[r2SCAN+rVV10] BaIn2O4 (space group Pnma) (remark: without LO-TO splitting): highest phonon wavenumber at q = 0 (without LO–TO splitting) = 560 cm-1
[r2SCAN meta-GGA] ScAlO3 perovskite (space group Pnma) (remark: without LO-TO splitting): highest phonon wavenumber at q = 0 (without LO–TO splitting) = 728 cm-1
[HSE06 hybrid DFT] MgScAlO4 (space group R3m) (remark: without LO-TO splitting): highest phonon wavenumber at q = 0 (without LO–TO splitting) = 739 cm-1 [measured: MgScAlO4 (alloy, R-3m): highest zone-centre phonon 840 cm⁻¹ (polarised Raman scattering)]
[r2SCAN+rVV10] Mg4MnTe5 (space group I-4) (remark: without LO-TO splitting): highest phonon wavenumber at q = 0 (without LO–TO splitting) = 265 cm-1